Task: estimate the HSE06+D3 result for C4H8N2O2Se (P-1) (remark: doubtful: the cell may not be fully relaxed).
Answer: hole effective mass (harmonic mean over directions) 3.898 m_0

Q: What does GLLB-SC give for Cd3 S2 Se4 Zn3 (Pm) (+1.6% biaxial strain in the (001) plane)?
A: The hole effective mass (harmonic mean over directions) is 0.328 m_0.

Task: estimate the DFT (PBEsol) result for Al6 As7 In2 P1 (P3m1).
Answer: hole effective mass (harmonic mean over directions) 0.238 m_0

Task: estimate the HSE06+D3 result for C4H8N2S2 (C2/c) (at 6 GPa) (remark: doubtful).
Answer: hole effective mass (harmonic mean over directions) 2.429 m_0

Task: estimate the TM result for Fe1 Lu1 O6 Sr2 (Fm-3m) (remark: not the ground state).
Answer: hole effective mass (harmonic mean over directions) 1.516 m_0 and maximum local spin moment 2.345 μ_B

Task: estimate the r2SCAN meta-GGA result for Cd1 Hg1 Mg1 S3 (P3m1).
Answer: hole effective mass (harmonic mean over directions) 0.314 m_0

Task: estimate the DFT (PBEsol) result for TiMnO4 (P21/c) (+2% biaxial strain in the (001) plane) (remark: doubtful).
Answer: hole effective mass (harmonic mean over directions) 1.871 m_0

Task: estimate the TASK result for Ba2 F6 Mg1 (I4/mmm) (remark: doubtful).
Answer: hole effective mass (harmonic mean over directions) 2.987 m_0

Task: estimate the DFT (PBEsol) result for Ba3 S1 Se2 (P-3m1).
Answer: hole effective mass (harmonic mean over directions) 0.494 m_0, G_VRH 23.75 GPa, Hill Young's modulus EH 60.00 GPa, elastic constant C11 71.99 GPa and elastic constant C12 23.27 GPa

Task: estimate the TASK result for TiSn3S6Se2 (R-3m).
Answer: hole effective mass (harmonic mean over directions) 0.855 m_0 and median of the energy distribution of optical transitions 5.162 eV

Task: estimate the r2SCAN meta-GGA result for Ge1 O3 Zn1 (R-3c).
Answer: hole effective mass (harmonic mean over directions) 2.336 m_0

Q: What does DFT (PBEsol) give for Ca2 N3 Nb1 (C2/c) (-2% biaxial strain in the (010) plane)?
A: The hole effective mass (harmonic mean over directions) is 1.621 m_0, the E_strain is 6.557 meV/atom and the average in-plane normal stress (+ tensile, − compressive) is -3.336 GPa.

Task: estimate the mBJ result for As1 Au1 O6 Sr2 (C2/m) (+1.5% biaxial strain in the (010) plane).
Answer: hole effective mass (harmonic mean over directions) 3.500 m_0

Task: estimate the SCAN result for Al6 As5 P1 (R3).
Answer: hole effective mass (harmonic mean over directions) 0.346 m_0

Task: estimate the MS1 result for Al1 Au2 In1 Ti2 (P-4m2).
Answer: hole effective mass (harmonic mean over directions) 1.313 m_0

Q: What does HSE06 hybrid DFT give for Ag1 Ga1 O8 Se2 (C2/m) (+3.6% uniaxial strain along [001], other dimensions held) (remark: doubtful)?
A: The hole effective mass (harmonic mean over directions) is 3.410 m_0.

Q: What does TPSS give for Al7 P4 Sb3 (R3m) (remark: doubtful: the gap is so narrow that the bands may be inverted)?
A: The hole effective mass (harmonic mean over directions) is 0.305 m_0.

Q: What does rVV10 give for C26H12F6N2S4 (P-1)?
A: The hole effective mass (harmonic mean over directions) is 5.936 m_0.

Task: estimate the r2SCAN meta-GGA result for O4 Pb2 Zr1 (I4/mmm) (remark: doubtful).
Answer: hole effective mass (harmonic mean over directions) 0.557 m_0

Q: What does TASK give for C1 O2 (P6222) (remark: doubtful)?
A: The hole effective mass (harmonic mean over directions) is 1.786 m_0.

Task: estimate the r2SCAN+D3(BJ) result for Se2 W1 (P-6m2) (-3% biaxial strain in the (0001) plane).
Answer: hole effective mass (harmonic mean over directions) 0.621 m_0, E_strain 29.95 meV/atom and average in-plane normal stress (+ tensile, − compressive) -7.886 GPa
Experimentally, Se2 W1 (1H monolayer, P63/mmc) has a hole mass of 0.42 m_e (monolayer, doped, scanning SET compressibility).

Task: estimate the DFT (PBEsol) result for O6 Sr3 W1 (C2/m) (+1% biaxial strain in the (010) plane).
Answer: hole effective mass (harmonic mean over directions) 2.361 m_0, E_strain 1.764 meV/atom and average in-plane normal stress (+ tensile, − compressive) 2.078 GPa

Q: What does DFT (PBEsol) give for Al1 In2 N3 (P3m1) (+1.5% uniaxial strain along [0001]) (remark: doubtful: the gap is so narrow that the bands may be inverted)?
A: The hole effective mass (harmonic mean over directions) is 0.172 m_0.

Task: estimate the HSE06 hybrid DFT result for Rb2PdNiH6 (P-3m1) (remark: doubtful).
Answer: hole effective mass (harmonic mean over directions) 0.438 m_0

Task: estimate the r2SCAN meta-GGA result for Cd2 O8 S1 Te1 (P-4m2) (at 0.5 GPa) (remark: doubtful: the cell may not be fully relaxed).
Answer: hole effective mass (harmonic mean over directions) 5.179 m_0

Q: What does r2SCAN meta-GGA give for Al1 Bi1 O6 Pb2 (Fm-3m) (remark: doubtful)?
A: The hole effective mass (harmonic mean over directions) is 1.384 m_0.

Task: estimate the r2SCAN meta-GGA result for NaClF (I4/mmm) (-1.6% biaxial strain in the (110) plane).
Answer: hole effective mass (harmonic mean over directions) 1.683 m_0, E_strain 1.796 meV/atom and average in-plane normal stress (+ tensile, − compressive) -1.025 GPa

Q: What does MS-PBEl give for N4 Rb2 Ti1 W1 (I-4)?
A: The hole effective mass (harmonic mean over directions) is 0.692 m_0.

Task: estimate the r2SCAN meta-GGA result for Al1 In3 N4 (Amm2).
Answer: hole effective mass (harmonic mean over directions) 0.462 m_0

Task: estimate the DFT (PBEsol) result for Au1 O6 Sb3 (P2/m) (at 5 GPa) (remark: doubtful).
Answer: hole effective mass (harmonic mean over directions) 2.772 m_0

Task: estimate the revTPSS result for Ba1 O3 Ti1 (Amm2) (+3% shear strain between [010] and [100]) (remark: doubtful).
Answer: hole effective mass (harmonic mean over directions) 1.168 m_0, E_strain 4.338 meV/atom and shear component of the stress tensor 3.712 GPa

Task: estimate the GFN1-xTB (tight binding) result for GeSi7 (Cm).
Answer: hole effective mass (harmonic mean over directions) 0.280 m_0